1. CdBrCl (No. 156): rev-vdW-DF2 calculated band gap 2.74 eV
2. KAlF4 (No. 46): r2SCAN meta-GGA calculated band gap 8.05 eV
3. InSbSe3 (No. 160): r2SCAN meta-GGA calculated band gap 0.76 eV [experiment: InSbSe3 (Pnma): band gap 0.92 eV (optical measurement)]
4. Lu3Th (No. 221): r2SCAN meta-GGA calculated band gap 0.00 eV
5. Na8HfMo6O24 (No. 14): HSE06 hybrid DFT calculated band gap 5.56 eV
6. BaMgSn3 (Pnma): r2SCAN meta-GGA calculated band gap 0.00 eV
7. KNO (P21/c): HSE06 hybrid DFT calculated band gap 4.03 eV
8. CuZnGeSi2As5 (No. 8): HSE06 hybrid DFT calculated band gap 0.00 eV